{"compound": "rhabdophane-type LaPO₄", "system": "(101̄0) slab, terminated by 2 O over LaP, from the bulk band edges", "method": "DFT-r2SCAN", "ionization potential [eV]": 7.54}
{"compound": "tetragonal Cs₃CdCl₅", "space_group": "I4/mcm", "system": "(110) slab, terminated by a half-occupied layer of Cs₂Cl₂ over CsCl₂, from the bulk band edges", "method": "DFT-HSE06", "ionization potential [eV]": 6.83}
{"compound": "orthorhombic Ba₄GeSiS₈", "space_group": "Pmc2₁", "system": "(010) slab, terminated by Ba over 2 S, from the bulk band edges", "method": "r2SCAN+rVV10", "ionization potential [eV]": 4.85}
{"compound": "Zn3Sb4O6F6", "space_group": "I-43m", "system": "(310) surface, ending in O (out of O2F2) over Sb, Sb, OF2 (out of O2F2), ZnO2, O2F (out of O2F2) and Sb, from the bulk band edges", "method": "DFT-r2SCAN", "ionization potential [eV]": 7.02}
{"compound": "Ca5Si2O8(CO3)", "space_group": "P21/c", "system": "(100) surface, ending in O over C, from the bulk band edges", "method": "DFT-HSE06", "ionization potential [eV]": 7.42}
{"compound": "orthorhombic Tb₃GaO₆", "space_group": "Cmc2₁", "system": "(010) slab, terminated by 2 O over O, from the bulk band edges", "method": "DFT-r2SCAN", "remark": "4f levels left out", "ionization potential [eV]": 7.03}
{"compound": "half-Heusler TaRhSn", "system": "(331) slab, terminated by Sn over Rh, from the bulk band edges", "method": "DFT-HSE06", "ionization potential [eV]": 4.94}
{"compound": "triclinic Y₂V₂O₇", "space_group": "P1̄", "system": "(010) slab, terminated by O over O and YV, from the bulk band edges", "method": "r2SCAN+U", "ionization potential [eV]": 3.90}
{"compound": "monoclinic TaVO₅", "space_group": "P2₁/c", "system": "(112̄) slab, terminated by 2 O over a half-occupied layer of O and 2 V, from the bulk band edges", "method": "DFT-r2SCAN", "ionization potential [eV]": 9.48}
{"compound": "monoclinic Sr₃Si₂As₄", "space_group": "C2/c", "system": "(001) slab, terminated by Si over As, from the bulk band edges", "method": "r2SCAN+rVV10", "ionization potential [eV]": 4.24}
{"compound": "Sr6GaN5", "space_group": "P63/mcm", "system": "(10-11) surface, ending in Sr over N, Sr and SrN, from the bulk band edges", "method": "DFT-HSE06", "ionization potential [eV]": 2.79}
{"compound": "Fe2B2O5", "space_group": "P-1", "system": "(10-1) surface, ending in O over Fe, B and O, from the bulk band edges", "method": "r2SCAN+U", "ionization potential [eV]": 4.92}
{"compound": "β-BaZn₂P₂", "system": "(101) slab, terminated by P over Zn, from the bulk band edges", "expt.": "BaZn2P2 (I4/mmm): ionisation energy 4.9 eV (powder, photoelectron yield spectroscopy)", "method": "DFT-r2SCAN", "ionization potential [eV]": 4.60}
{"compound": "orthorhombic Ba₅Fe₄S₁₁", "space_group": "Pmn2₁", "system": "(100) slab, terminated by S over Ba and BaS, from the bulk band edges", "method": "DFT-HSE06", "ionization potential [eV]": 5.22}
{"compound": "monoclinic La₄N₂Se₃", "space_group": "C2/c", "system": "(101) slab, terminated by N over LaSe, from the bulk band edges", "method": "DFT-HSE06", "ionization potential [eV]": 4.69}
{"compound": "MgSnP2", "space_group": "I-42d", "system": "(110) surface, ending in MgSnP2 over MgSnP2, from the bulk band edges", "method": "DFT-HSE06", "ionization potential [eV]": 5.84}